First-principles data

Mg5ZnSe6 [P4/mmm] by MACE-MPA-0 (machine-learned potential) → bulk modulus K 62 GPa
ordered Hf0.5Ti0.5C [Pmmn, No. 59] by DFT-PBEsol → cell volume per atom 11.2 Å³/atom
Bi2S3 (bismuth sulfide) [Pnma, No. 62], +1% uniaxial strain along [010] by PBE+D3(BJ) → cell volume per atom 24.3 Å³/atom; vs measured: unstrained Bi2S3 (Pnma): volume = 24.91 Å³/atom (diffraction)
Nb4Cr4CN3 [Amm2, No. 38] by SevenNet-0 (machine-learned potential) → ΔEf -0.69 eV per atom